FeGeNi<sub>4</sub>O<sub>8</sub> [F-43m] / DFT-PBEsol (remark: not the ground state) / density of states within about 0.4 eV of the Fermi energy: 0.580 states/eV per atom / electron spin polarization in an energy window around E<sub>F</sub>: 11.52 % / largest on-site spin moment: 3.739 μB
Li<sub>16</sub>Nb<sub>2</sub>N<sub>8</sub>O [R-3], neutral Va<sub>Li</sub> defect (next to 6 Li and 4 N), 27 atoms/cell / DFT-PBE / largest on-site spin moment: 0.164 μB
wurtzite CdS / PBE0@PBE / theoretical minimum direct energy gap: 2.736 eV; vs experiment: band gap = 2.42 eV
B2 MgPd / LDA (VWN) (remark: doubtful) / Fermi velocity averaged over the Fermi surface: 7.907 10⁵ m/s
O3-type NaCrS<sub>2</sub>, (11-20) slab, 7.1 Å thin film / BLYP / net magnetization: 0.75 μ_B/atom
MgInAlO<sub>4</sub> (magnesium indium aluminum oxide) [R3m], (11-20) slab, 4.9 Å thin film / DFT-PBEsol / electron affinity (EA): 3.92 eV
SiGe [P3m1], neutral Ge-on-Si antisite (site 3 of 4), 32-atom cell / DFT-PBEsol / average outward breathing displacement of the defect's nearest neighbours: 0.034 angstrom / maximum host-atom displacement: 0.042 angstrom
ZnTe [F-43m], (110) surface, 8.7 Å film / DFT-PBE / electron affinity (EA): 3.49 eV; vs experiment: ZnTe (zincblende, F-43m): electron affinity = 3.53 eV (300 K)
InTe [R3m], sheet, 1 layer / vdW-DF / electron effective mass m*: 0.16 m₀
PbSiC<sub>2</sub> [P3m1] / DFT-PBEsol / theoretical electronic band gap: 0.73 eV
NaNdS<sub>2</sub> (sodium neodymium sulfide) [R-3m], (11-20) slab, 4.1 Å thin film / DFT-PBE / largest on-site spin moment: 2.996 μB
ordered Ge<sub>0.1</sub>Si<sub>0.9</sub> [R3m] / DFT (LDA) / a-axis lattice constant: 3.838 angstrom / c: 46.98 angstrom